First-principles data

| crystal | symmetry | case | measured | functional | result |
|---|---|---|---|---|---|
| monoclinic ordered Hf₀.₅Ti₀.₅Ge₀.₅Si₁.₅ | #5 | - | - | r2SCAN | length of lattice vector a 4.966 Å; b-axis lattice constant 8.533 Å; length of lattice vector c 5.033 Å; calculated density 6.852 g/cm^3; average nearest-neighbor distance 2.601 Å; Hf–neighbour distance averaged over the 10 closest atoms 2.770 Å |
| orthorhombic Ca₂CuGe | #38 | - | - | PBEsol | length of lattice vector a 4.295 Å; b-axis lattice constant 4.466 Å; length of lattice vector c 10.04 Å |
| TlVO3 | Pbcm | H substituting for O (site 3 of 3), 1 in 24 | - | PBEsol | length of lattice vector a 5.040 Å; b-axis lattice constant 11.12 Å; length of lattice vector c 5.796 Å; ⟨dNN⟩ at the dopant site 1.685 Å; relative change in volume per atom -0.382 % |
| orthorhombic Mo₃ReS₈ | #25 | - | - | PBE+D3(BJ) | length of lattice vector a 3.133 Å; b-axis lattice constant 12.04 Å; length of lattice vector c 5.449 Å |
| Hf4ZrTi2IrSi8 | Pm | Na substituting for Hf (site 3 of 4), 12.5% Na | - | r2SCAN | length of lattice vector a 6.723 Å; b-axis lattice constant 3.762 Å; length of lattice vector c 10.19 Å; average bond length at the dopant site (7 nearest neighbors) 2.739 Å; relative change in volume per atom 0.567 % |
| tetragonal ordered Ba₀.₅Ca₀.₅NbO₃ | #99 | - | - | PBE | length of lattice vector a 5.780 Å; length of lattice vector c 4.085 Å |
| Li2In2SeS3 | C2 | - | - | r2SCAN | length of lattice vector a 12.72 Å; b-axis lattice constant 5.746 Å; length of lattice vector c 5.807 Å |
| ZrCu5 | F-43m | - | a = 6.87 Å | PBEsol | length of lattice vector a 6.798 Å |
| monoclinic Al₃PSb₂ | #8 | germanium at the phosphorus position, on 1 of 5 sublattice sites | - | PBEsol | length of lattice vector a 7.285 Å; b-axis lattice constant 12.62 Å; length of lattice vector c 4.172 Å; average bond length at the dopant site (4 nearest neighbors) 2.452 Å; relative change in volume per atom 0.853 % |
| A-La₂O₃ | - | - | a = 3.94 Å (hP5) | PBEsol | length of lattice vector a 3.902 Å; length of lattice vector c 6.032 Å |
| orthorhombic CsCu₂Br₃ | #63 | - | a = 9.871, b = 12.348, c = 5.813 Å (diffraction, on the paper's own axes) | PBE | length of lattice vector a 10.66 Å; b-axis lattice constant 13.72 Å; length of lattice vector c 5.330 Å |
| zinc blende GaN | - | europium at the gallium position, on 1 of 16 sublattice sites | - | PBE | length of lattice vector a 4.603 Å; average bond length at the dopant site (4 nearest neighbors) 2.246 Å; relative change in volume per atom 3.599 % |
| trigonal ordered Ga₀.₆₂₅Al₀.₃₇₅N | #156 | manganese at the aluminum position (site 1 of 3), doped with 11.1% manganese | - | PBEsol | length of lattice vector a 3.164 Å; length of lattice vector c 20.43 Å; average bond length at the dopant site (4 nearest neighbors) 1.964 Å; relative change in volume per atom 0.403 % |
| ScAlO₃ perovskite | - | - | a = 5.232, b = 7.205, c = 4.937 Å (283 K, diffraction, on the paper's own axes), density 4.28 g/cm³ (perovskite) | PBE | length of lattice vector a 5.264 Å; b-axis lattice constant 7.299 Å; length of lattice vector c 4.974 Å; calculated density 4.169 g/cm^3; average nearest-neighbor distance 1.942 Å; shortest interatomic distance d_min 1.899 Å |
| monoclinic NbAs₂ | #12 | - | a = 9.356, b = 3.382, c = 7.797 Å (powder XRD, on the paper's own axes), density 7.41 g/cm³ (monoclinic) | PBEsol | length of lattice vector a 9.338 Å; b-axis lattice constant 3.363 Å; length of lattice vector c 7.772 Å; calculated density 7.583 g/cm^3; average nearest-neighbor distance 2.598 Å; conventional unit-cell parameter β 119.4 degrees |
| GeSi2O6 | C2 | V substituting for Ge, 1 in 4 | - | PBEsol | length of lattice vector a 8.813 Å; b-axis lattice constant 4.934 Å; length of lattice vector c 5.510 Å; average bond length at the dopant site (4 nearest neighbors) 1.776 Å; relative change in volume per atom 1.745 % |
| Cu2Sb-type MnAlGe | P4/nmm | - | a = 3.914 Å, density 5.65 g/cm³ (tetragonal) | PBEsol | length of lattice vector a 3.859 Å; length of lattice vector c 5.829 Å; calculated density 5.912 g/cm^3; average nearest-neighbor distance 2.511 Å; shortest interatomic distance d_min 2.504 Å |
| Ti₂O | - | (10-10) film, ca. 10 Å thick | - | PBE | length of lattice vector a 2.980 Å; b-axis lattice constant 4.808 Å; average nearest-neighbor distance 2.081 Å; thickness d from the bottommost to the topmost atom 9.022 Å |
| ScGe2SbTe5 | P3m1 | Ga substituting for Ge (site 2 of 2), 1 in 8 | - | rVV10 | length of lattice vector a 4.278 Å; length of lattice vector c 17.34 Å; average bond length at the dopant site (6 nearest neighbors) 3.080 Å; relative change in volume per atom 0.010 % |
| HfSn2GeO8 | Cmm2 | - | - | PBE | length of lattice vector a 6.706 Å; b-axis lattice constant 6.743 Å; length of lattice vector c 6.323 Å |
| MnFeNi6 | Fm-3m | Ti substituting for Mn, 1 in 4 | - | PBEsol | length of lattice vector a 7.009 Å; average bond length at the dopant site (12 nearest neighbors) 2.489 Å; relative change in volume per atom 0.513 % |
| orthorhombic GeSi₅ | #36 | - | - | r2SCAN | length of lattice vector a 3.855 Å; b-axis lattice constant 10.77 Å; length of lattice vector c 12.73 Å |
| hexagonal ordered W₀.₂₅Mo₀.₇₅Te₂ | #187 | - | - | rev-vdW-DF2 | length of lattice vector a 3.534 Å; length of lattice vector c 28.16 Å |
| rhombohedral Ga₃P₃H₂ | #160 | - | - | PBE+D3(BJ) | length of lattice vector a 3.860 Å; length of lattice vector c 32.07 Å; calculated density 3.660 g/cm^3; average nearest-neighbor distance 1.887 Å; average interlayer spacing 10.69 Å |